DFT results

crystal; space group; system; experiment; method; remark; result
Mn2B2Si; No. 65; -; -; r²SCAN+rVV10; -; average volume per atom 8.3 Å3/atom
ZnSnSe; P3m1; -; -; LDA; -; E_f -0.17 eV atom⁻¹
hafnium digermanide; No. 70; -; -; LAK; -; near-Fermi-level density of states (DOS, window half-width ≈ 0.2 eV) 0.295 states/eV per atom
Hg4Se3S; No. 38; at a pressure of 3 GPa; -; r²SCAN; without LO-TO splitting; top zone-centre optical mode 268 cm-1
Al3GaP2N2; No. 139; -; -; HSE; -; "near-Fermi-level density of states (DOS, window half-width ≈ 0.4 eV) 0.156 states/eV per atom; highest Γ-point phonon frequency of the simulation cell 525.0 cm-1"
CdZn3Hg2S5Se; No. 8; +3.6% biaxial strain in (001), no Poisson relaxation; -; r²SCAN; -; frequency of the lowest Γ-point optical mode (negative values denote imaginary frequencies) 18.20 cm-1
Na2InGaH4; Amm2; +2.4% uniaxial strain along [001], other dimensions held; -; GGA-PBEsol; -; frequency of the lowest Γ-point optical mode (negative values denote imaginary frequencies) -32.36 cm-1
Na4Mg2Zn2SbAs3; No. 42; -; -; PET-OMAD-S (machine-learned potential); -; E_f -0.34 eV atom⁻¹
In3Al2As3Sb2; R3m; -1.5% biaxial strain in the (10-10) plane; -; r²SCAN; -; average volume per atom 28.3 Å3/atom
GeSi2; No. 74; at a pressure of 2 GPa; -; N12-SX; -; theoretical band gap 1.10 eV
CuBOSe; No. 9; at a pressure of 3 GPa; -; r²SCAN; -; static dielectric constant 15.4
alpha-zinc diphosphide; No. 96; +2% (001) biaxial strain; unstrained ZnP2 (P43212): smallest direct gap 2.46 eV (at an unstated temperature); HISS; -; theoretical direct band gap 2.386 eV
Pd3Ge2; No. 164; -; -; GGA-PBEsol; -; "density 9.631 g cm⁻³; mean nearest-neighbour (NN) spacing 2.525 Å; unit-cell parameter a 4.173 Å; cell length c 5.312 Å; average Pd-site bond length (first coordination sphere) 2.802 Å"
manganese aluminum; No. 221; -1.6% (110) biaxial strain; -; GGA-PBEsol; -; net magnetic moment μ 0.92 μB/atom
Ti3Al5; No. 65; -; -; SevenNet-0 (machine-learned potential); -; average volume per atom 16.1 Å3/atom
Sn2TiTe6; No. 148; -; -; rVV10; doubtful: it relaxed to a cell whose proportions differ from the given one's by over 8%; "c33 47.07 GPa; c44 4.73 GPa; ν_H 0.401"
hexagonal magnesium boron nitride; -; +0.75% (0001) biaxial strain; -; GGA-PBEsol; -; "ΔE vs. the undeformed cell 0.862 meV atom⁻¹; average in-plane stress (tensile positive) 1.587 GPa"
SmNi2P2; No. 69; +3% biaxial strain in (001), no Poisson relaxation; -; MS0; doubtful: the run may have ended in a false, metastable or unconverged electronic or spin state; net magnetic moment μ 0.15 μB/atom
Pb2Zn2S3Te; No. 160; lattice parameters set to Cd2Zn2S3Te values; -; LAK; -; theoretical direct band gap 1.149 eV
RbKSeS; No. 156; -; -; PBE0; -; theoretical band gap 2.79 eV
BiGaO2S; No. 99; -; -; GGA-PBEsol; -; average volume per atom 16.0 Å3/atom
Ca2Sc2O5; No. 123; -; -; MACE-MPA-0+D3(BJ) (machine-learned potential); -; E_f -3.32 eV atom⁻¹
K2CaCl4; C2/m; -; -; r²SCAN; -; average volume per atom 28.8 Å3/atom
Au2AgIn; No. 139; -; -; rMS-RPBEl; -; "near-Fermi-level density of states (DOS, window half-width ≈ 0.2 eV) 0.301 states/eV per atom; mean magnitude of the group velocity on the Fermi surface 12.44 10⁵ m/s"
Cd4SSe3; No. 160; -1% (0001) biaxial strain; -; HSE; -; frequency of the lowest Γ-point optical mode (negative values denote imaginary frequencies) 29.28 cm-1
AlBAs2; No. 160; -1% strain applied along the [1-100] axis; -; r²SCAN; -; average volume per atom 18.2 Å3/atom
In3Ga2As2Bi3; R3m; -; -; HSE; -; average volume per atom 31.8 Å3/atom
FrBrCl; C2/m; at 3 GPa; -; r²SCAN; -; "unit-cell parameter a 21.13 Å; unit cell dimension b 4.602 Å; cell length c 4.601 Å; density 5.148 g cm⁻³; mean nearest-neighbour (NN) spacing 2.849 Å; shortest Cl–neighbor distance in the first coordination shell 2.771 Å"
Be2Cd2SeTe3; No. 42; -; -; r²SCAN; -; E_f -0.52 eV atom⁻¹
In3AlPAs3; R3m; +3% uniaxial strain along [1-100], other dimensions held; -; GGA-PBEsol; without LO-TO splitting; top zone-centre optical mode 346 cm-1
CdHg2Se3; No. 36; -; -; GGA-PBEsol; -; "G_VRH 14.04 GPa; E_Hill 38.59 GPa; highest Γ-point phonon frequency of the simulation cell 187.0 cm-1; ν_H 0.374; longitudinal sound speed in the polycrystalline material 3.105 km s⁻¹; S-wave velocity of the polycrystalline material 1.391 km s⁻¹"
ruthenium monoboride; No. 187; +1.2% (11-20) biaxial strain; -; WC; -; theoretical band gap 0.00 eV